1. C6H6N4O2 in P-1, +1.5% biaxial strain in the (001) plane: LDA computed minimum direct band gap 2.376 eV
2. Hf2TaSe6 in R-3, +1.6% biaxial strain in the (0001) plane: HSE06+D3(BJ) DOS near EF (about ±0.2 eV) 0.342 states/eV per atom
3. RbIrS2 in P-3m1: MACE-MPA-0+D3(BJ) (machine-learned potential) second-order elastic constant C44 36.99 GPa, Poisson's ratio (Hill) 0.266, aggregate compressional wave velocity VP 4.532 km s⁻¹, speed of sound (shear waves, polycrystal) 2.558 km s⁻¹, θD^el 306.2 K
4. Cs2TaBr6 in P-3m1: LDA DOS near EF (about ±0.2 eV) 0.864 states/eV per atom
5. corundum-type V2O3: WC DOS near EF (about ±0.2 eV) 0.720 states/eV per atom, spin polarisation in the vicinity of the Fermi level 54.57 %, largest local spin magnetic moment μ_spin 0.956 μ_B; vs measured: ordered moment 1.2 μB (for V)
6. Ca2MnI6 in P-31m: rev-vdW-DF2 bulk elastic modulus 15 GPa
7. CaAuO2 in Cmmm: SevenNet-0 (machine-learned potential) lowest zone-centre optic mode frequency (negative when imaginary) 64.48 cm^-1
8. hexagonal FeGe in P6/mmm, +2.4% uniaxial strain along [11-20]: MACE-MPA-0 (machine-learned potential) volume per atom 14.4 Å³ per atom; vs measured: unstrained FeGe (P213): volume 12.89 Å³/atom (diffraction)
9. Ir3Ni3Ge2Si2 in Cm: HSE06 DOS near EF (about ±0.2 eV) 0.398 states/eV per atom
10. C14H14N4Se4 in P-1: HSE06+D3(BJ) computed minimum direct band gap 0.463 eV
11. BiAs3Se6 in P2_1/m: r2SCAN reciprocal of the direction-averaged inverse hole effective mass 0.623 m₀
12. Ti5Co4Al in P4/mmm: LDA (remark: doubtful: it relaxed to a cell whose proportions differ from the given one's by over 8%) lowest zone-centre optic mode frequency (negative when imaginary) 55.27 cm^-1